DFT results

vdW-DF-cx gives the (001) surface of TiAu2Zn2 in Cmcm (8.6 Å film) a work function φ of 4.00 eV.
r2SCAN+D4 gives a neutral vacancy on the I sublattice in a sheet of cadmium iodide (CdI2) (supercell size: 36 atoms) a work function φ of 3.68 eV.
PBEsol predicts that LaSc5Rh4 intermetallic in P4/mmm has a formation enthalpy of -0.78 eV atom⁻¹.
BEEF-vdW gives a Ru-for-Ir substitution (13-fold site) in HfIr5Al4 intermetallic in P4/mmm (site fraction 1/20) a density of states N(E) averaged over approximately E_F ± 0.4 eV of 0.235 states/eV per atom.
r2SCAN+D3(BJ) gives the (111) surface of vacancy-ordered double perovskite Cs2SnBr6 in Fm-3m (18.7 Å film) (remark: doubtful: it includes the strain energy of another functional's geometry) a specific surface energy of 0.14 J/m².
r2SCAN+SOC predicts that a (11-20)-oriented ordered In0.5Al0.5As0.5Sb0.5 surface in R3m (6.5 Å thick film) (remark: doubtful: it includes the strain energy of another functional's geometry) has a specific surface energy of 0.57 J/m².
r2SCAN+D3(BJ) gives barium strontium rhodium oxide (BaSrRhO3) in C2/m an atomic volume of 15.9 Å^3/atom.
r2SCAN predicts that a Sb-for-In substitution in CsCl-type InRh (site fraction 1/16) has a density of states N(E) averaged over approximately E_F ± 0.4 eV of 0.544 states/eV per atom.
r2SCAN predicts that CoNiCu2 intermetallic in P2/m (remark: doubtful: it includes the strain energy of another functional's geometry) has a formation enthalpy of 0.08 eV atom⁻¹.
PBEsol gives a (110)-oriented surface of Fe2Al intermetallic in I4_1/amd (6.3 Å thick film) a work function φ of 4.25 eV.
PET-MAD-S 1.6 (machine-learned potential) gives vanadium gold aluminum carbide (V4AuAlC2) in P-6m2 a lowest zone-center optical phonon frequency (negative if imaginary) of 81.09 cm-1.
mBEEF predicts that a (010)-oriented surface of LaNi2Zn5 intermetallic in Immm (10.8 Å thick film) has a work function φ of 3.88 eV.
HSE06 predicts that the (110) surface of CoNiAs in F-43m (3.8 Å film) has a work function φ of 4.56 eV.
PBEsol+DMFT gives the (110) surface of MnGaB in Cmmm (11.1 Å film) a calculated bandgap energy of 0.00 eV.
r2SCAN predicts that a neutral H interstitial defect in MnO6SrTe in P312 (pure-element reservoirs, 27-atom supercell) has a formation energy E_f of 0.57 eV.
HSE06 predicts that a (101)-oriented surface of Ca3Pd2 intermetallic in P4/mbm (14.5 Å thick film) (remark: doubtful: it includes the strain energy of another functional's geometry) has a specific surface energy of 0.83 J/m².
r2SCAN predicts that a Ca-for-Pt substitution in fluorite-type PtSn2 in Fm-3m (site fraction 1/8) has an a of 6.575 Å, an average of the 8 shortest interatomic distances from the doping site of 3.004 Å and a relative change in mean atomic volume of 4.425 %.
PBEsol gives a (100) film of TaWAu (about 8 Å thick, with Cu for the outermost Au) a calculated bandgap energy of 0.00 eV.
r2SCAN+D3(BJ) predicts that a P-for-Se substitution (site 2 of 4) in Mo4S6Se4Ta in Cm (site fraction 1/8) has a density of states N(E) averaged over approximately E_F ± 0.4 eV of 0.290 states/eV per atom.
PBEsol predicts that barium indium oxide (BaIn2O4) in Fd-3m has a calculated largest energy gap near the Fermi level of 1.614 eV and a calculated energy gap between occupied and unoccupied states of 1.614 eV. When BaIn2O4 (monoclinic, P21/c) is measured, the band gap is 2.8 eV (powder, diffuse reflectance).
r2SCAN predicts that tantalum niobium chromium nitride (TaNb2CrN2) in P4/nmm has an a of 3.072 Å, a unit cell dimension c of 15.47 Å, a crystal density of 10.16 g/cm³, an average nearest-neighbor distance of 2.140 Å and a minimum nearest-neighbour distance of 2.009 Å.
r2SCAN+D3(BJ) gives In2GaSe3 in C2/m an a of 11.23 Å, a b of 3.973 Å and a unit cell dimension c of 14.88 Å.
PBEsol predicts that As substituting for S (next to 1 Sb) in Rb2Ba3Cu2Sb2S10 in P-1 (1 in 20) (remark: doubtful) has a substitutional energy of 2.45 eV.
PET-MAD-S 1.6 (machine-learned potential) predicts that palladium germanide (Pd4Ge) in Cmmm (remark: without LO-TO splitting) has a highest-frequency Γ mode without LO–TO splitting of 239 cm-1.
r2SCAN predicts that a Mg-for-Ta substitution in tantalum silicide (TaSi2) in P3_212 (site fraction 1/9) has a density of states N(E) averaged over approximately E_F ± 0.4 eV of 0.261 states/eV per atom.
HSE06 gives Ba2Ag3ZnAl4 in P-4m2 a density of states N(E) averaged over approximately E_F ± 0.4 eV of 0.527 states/eV per atom.
LDA gives a neutral Y vacancy (next to 6 Se) in Y2Tl2SSe3 in P3m1 (32-atom cell, from the pure elements) (remark: doubtful: it includes the strain energy of another functional's geometry) a formation energy E_f of 7.29 eV.
HISS predicts that a (110)-oriented surface of V4MoMn5 intermetallic in P4/mmm (4.0 Å thick film) has a work function φ of 4.59 eV.
r2SCAN gives yttrium gold aluminum germanide (Y3AuAl3Ge2) in P31m an a of 7.043 Å and a unit cell dimension c of 4.249 Å.
v2-sregTM gives a (010)-oriented BrCsHgI2 surface in P2_1/m (16.8 Å thick film) an ionization potential of 6.14 eV.
vdW-DF3-opt1 gives Cr substituting for Mo in Ti2MoSi2 in P4/mbm (1 in 6) a density of states N(E) averaged over approximately E_F ± 0.4 eV of 0.539 states/eV per atom.
PBEsol predicts that Sc substituting for Ta in Ta2O5 in Cmmm (1 in 12) (remark: doubtful) has a substitutional energy of 3.06 eV.